{"formula": "CdSn3Te4", "sg": "R-3m", "xc": "DFT (r2SCAN)", "average volume per atom [Å³/atom]": 31.2}
{"formula": "ScGe2SbTe5", "sg": "P3m1, trigonal", "case": "(0001) in-plane biaxial strain of -1%", "xc": "rev-vdW-DF2", "average volume per atom [Å³/atom]": 28.8}
{"formula": "Sr3Al3Si2SbO14", "sg": "P321, trigonal", "xc": "DFT (PBEsol)", "average volume per atom [Å³/atom]": 12.7}
{"formula": "FeMnS3", "sg": "P2_1/m, monoclinic", "xc": "DFT (PBEsol)", "average volume per atom [Å³/atom]": 14.2}
{"formula": "MnCu2Zn", "sg": "P4/mmm", "case": "-1.5% biaxial strain in the (001) plane", "xc": "DFT (PBEsol)", "average volume per atom [Å³/atom]": 12.0}
{"formula": "LaCuAl4Ge2", "sg": "R-3m, rhombohedral", "xc": "DFT (r2SCAN)", "average volume per atom [Å³/atom]": 19.8}
{"formula": "GaNbO4", "sg": "P1", "xc": "PET-MAD-S 1.6+D3(BJ) (machine-learned potential)", "average volume per atom [Å³/atom]": 12.6, "expt.": "GaNbO4 (C2): volume 12.59 Å³/atom (diffraction)"}
{"formula": "Hf2SnSSe5", "sg": "P3m1, trigonal", "case": "(0001) in-plane biaxial strain of +2%", "xc": "r2SCAN+D3(BJ)", "average volume per atom [Å³/atom]": 25.8}
{"formula": "BaCa3Ge4O12", "sg": "Pm", "xc": "PET-OMat-S (machine-learned potential)", "remark": "doubtful", "average volume per atom [Å³/atom]": 11.3}
{"formula": "cadmium telluride", "sg": "I4/mmm, tetragonal", "xc": "DFT-LDA", "average volume per atom [Å³/atom]": 29.4, "expt.": "CdTe (F-43m): volume 34.01 Å³/atom (diffraction)"}
{"formula": "Ga4P3Sb", "sg": "I-42m", "xc": "DFT (PBEsol)", "average volume per atom [Å³/atom]": 21.9}
{"formula": "PtAgF4", "sg": "C2/m, monoclinic", "xc": "DFT (PBEsol)", "average volume per atom [Å³/atom]": 15.1}
{"formula": "SnGe5Se6", "sg": "P2/m, monoclinic", "xc": "DFT (PBEsol)", "average volume per atom [Å³/atom]": 22.3}
{"formula": "BaGe7P10", "sg": "P1, triclinic", "xc": "DFT (PBEsol)", "average volume per atom [Å³/atom]": 21.5}
{"formula": "NbVRu3Si2", "sg": "R3m, rhombohedral", "case": "(0001) in-plane biaxial strain of +2%", "xc": "DFT (PBEsol)", "average volume per atom [Å³/atom]": 14.7}
{"formula": "Ga2Al3B3N8", "sg": "P-6m2, hexagonal", "xc": "MACE-MPA-0+D3(BJ) (machine-learned potential)", "average volume per atom [Å³/atom]": 11.7}
{"formula": "Y6Ag4AlGa", "sg": "C2/m, monoclinic", "xc": "hybrid DFT (HSE06)", "average volume per atom [Å³/atom]": 24.0}
{"formula": "ordered AlP0.4As0.6", "sg": "I-4m2, tetragonal", "case": "at 4 GPa", "xc": "hybrid DFT (HSE06)", "average volume per atom [Å³/atom]": 20.9}
{"formula": "HfIr6Ge6", "sg": "P6/mmm", "xc": "DFT (r2SCAN)", "average volume per atom [Å³/atom]": 15.7}
{"formula": "In3S4", "sg": "Fd-3m", "case": "-0.5% uniaxial strain along [001]", "xc": "DFT (PBEsol)", "average volume per atom [Å³/atom]": 23.6, "expt.": "unstrained In3S4 (Fd-3m): volume 22.02 Å³/atom (diffraction)"}
{"formula": "Ta8Ge", "sg": "I4/mmm, tetragonal", "xc": "DFT (r2SCAN)", "average volume per atom [Å³/atom]": 17.7}
{"formula": "triclinic tetrathiafulvalene (C6H4S4)", "case": "at 1.5 GPa", "xc": "r2SCAN+D3(BJ)", "average volume per atom [Å³/atom]": 12.9, "expt.": "C6H4S4 (P-1) at ambient pressure: volume 14.46 Å³/atom (100 K, diffraction)"}
{"formula": "TiGa7", "sg": "Fm-3m, cubic", "xc": "DFT (PBEsol)", "average volume per atom [Å³/atom]": 16.4}
{"formula": "Cu6Ge", "sg": "R-3m, rhombohedral", "case": "at 6 GPa", "xc": "DFT (PBEsol)", "average volume per atom [Å³/atom]": 11.5}
{"formula": "C18H4Cl4As4S4", "sg": "P-1, triclinic", "case": "at 0.5 GPa", "xc": "rVV10", "average volume per atom [Å³/atom]": 15.4}
{"formula": "alpha-lead monoxide", "xc": "DFT-LDA", "average volume per atom [Å³/atom]": 18.9, "expt.": "volume 19.88 Å³/atom (300 K, diffraction)"}
{"formula": "NbFe6Ge4Si2", "sg": "P6/mmm, hexagonal", "xc": "PET-OMat-S (machine-learned potential)", "average volume per atom [Å³/atom]": 12.9}
{"formula": "ordered Si0.5Ge0.5C", "sg": "P3m1, trigonal", "case": "at 2 GPa", "xc": "DFT (r2SCAN)", "average volume per atom [Å³/atom]": 11.0}
{"formula": "H6InGaN2F6", "sg": "Cm, monoclinic", "case": "(001) in-plane biaxial strain of +2%", "xc": "DFT (r2SCAN)", "average volume per atom [Å³/atom]": 10.1}
{"formula": "β′-TiCu4", "xc": "PET-OMat-S (machine-learned potential)", "average volume per atom [Å³/atom]": 12.7}
{"formula": "dimanganese phosphide", "sg": "P6_3/mmc, hexagonal", "xc": "revTPSS", "remark": "doubtful: it relaxed to a cell whose proportions differ from the given one's by over 8%", "average volume per atom [Å³/atom]": 10.9, "expt.": "Mn2P (P-62m): volume 12.26 Å³/atom (diffraction)"}
{"formula": "Ni5InP", "sg": "P4/mmm, tetragonal", "xc": "HSE12s+SOC", "average volume per atom [Å³/atom]": 12.0}